Simulation summary

* AlN, uniaxially strained by +2% along [11-20]: revPBE+D3(BJ) calculated direct gap E_g,dir 4.342 eV; vs experiment: unstrained AlN (2H, P63mc): band gap 6.2 eV (direct)
* Mg2Cd6S3Se5 (No. 8), ε_biax = +1% in the (001) plane: MACE-MPA-0 (machine-learned potential) total energy per atom referenced to zero strain 1.046 meV per atom, direction-averaged in-plane stress σ_ip (positive for tension) 0.597 GPa
* Janus PtSSe (P3m1): PBE+D3(BJ) electronic DOS g(E_F) 0.141 states/eV per atom, shear modulus (VRH average) 47.42 GPa, Young's modulus (Voigt–Reuss–Hill average) 115.3 GPa, elastic stiffness constant C11 209.9 GPa, elastic stiffness constant C12 63.65 GPa, elastic stiffness constant C13 38.93 GPa
* GeS, 2D sheet, +0.5% in-plane biaxial strain: HSEsol electron affinity χ 3.20 eV
* Al4TeSe2S (No. 156), +2.25% shear deformation between [1-100] and [0001]: GW (G0W0 from PBE) calculated direct gap E_g,dir 2.248 eV
* Ba3Sc2O6 (No. 139): DFT (LDA) m_e* 1.03 mₑ
* ZrSiN2O (No. 9): SevenNet-l3i5 (machine-learned potential) bulk modulus K 139 GPa
* Ca2ScNbO6 (No. 123), P = 3 GPa: HSEsol calculated direct gap E_g,dir 2.666 eV
* CoRh2O4 (No. 227), ε_biax = -1.5% in the (001) plane: DFT-PBE highest spin magnetic moment among all atomic sites 2.252 μ_B, total energy per atom referenced to zero strain 4.165 meV per atom, direction-averaged in-plane stress σ_ip (positive for tension) -3.758 GPa; vs experiment: unstrained CoRh2O4 (cubic spinel, Fd-3m): ordered moment 3.11 μB (for Co, 4 K, neutron powder diffraction)
* ScSi2TaO8 (No. 119): MACE-MPA-0+D3(BJ) (machine-learned potential) E_f -3.16 eV/atom
* TaNb2P3 (No. 12): DFT-r2SCAN DOS near E_F (about ±0.4 eV) 0.570 states/eV per atom
* SnGe (No. 216): DFT (LDA) bulk modulus K 56 GPa
* Cu2InGaO4 (No. 164): DFT-PBEsol calculated bandgap 0.46 eV
* AlGa3O6 (No. 8), ε_biax = -1% in the (010) plane: DFT-PBEsol calculated bandgap 2.76 eV; vs experiment: Al0.5Ga1.5O3 (alloy, monoclinic beta, C2/m): band gap 5.15 eV (film, XPS energy loss onset)
* Au3Cu3Bi2 (Amm2): DFT-PBE DOS near E_F (about ±0.2 eV) 0.351 states/eV per atom
* ZrNbN2 (Imma): DFT-PBEsol mean atomic volume 11.1 A^3/atom